Calculated properties

cubic GaAl3N4 [P-43m], -1.6% (001) biaxial strain
functional: PBEsol
atomic volume: 11 A^3/atom

orthorhombic WMoN2 [Pmm2], -3% (100) biaxial strain
functional: optB86b-vdW
atomic volume: 10 A^3/atom

TaZrCN [R3m]
functional: PBEsol
atomic volume: 11 A^3/atom

trigonal ZrSnS4 [P-3m1]
functional: r2SCAN+D3(BJ)
atomic volume: 23 A^3/atom

LiAu2Sb2 [I4/mmm], at 0.5 GPa
functional: PBE
atomic volume: 25 A^3/atom

trigonal NaInB2C2 [P-3m1], 3 GPa
functional: MACE-MPA-0 (machine-learned potential)
remark: doubtful: it relaxed to a cell whose proportions differ from the given one's by over 8%
atomic volume: 12 A^3/atom

monoclinic Cr3Se4
functional: PBE
atomic volume: 20 A^3/atom

trigonal Al2NP [P3m1], +0.75% (0001) biaxial strain
functional: SevenNet-l3i5 (machine-learned potential)
atomic volume: 15 A^3/atom

trigonal Mn2NiO3 [P-3m1]
functional: PET-OMat-S (machine-learned potential)
atomic volume: 11 A^3/atom

Hg4GeS6 [Cc], +1.5% biaxial strain in the (001) plane
functional: PBE
atomic volume: 26 A^3/atom

rhombohedral Na3H6NbO7 [R3]
functional: MACE-MPA-0 (machine-learned potential)
atomic volume: 10 A^3/atom

tetragonal InTe
functional: PBE
atomic volume: 34 A^3/atom
experiment: InTe (Fm-3m): volume = 29.22 Å³/atom (diffraction)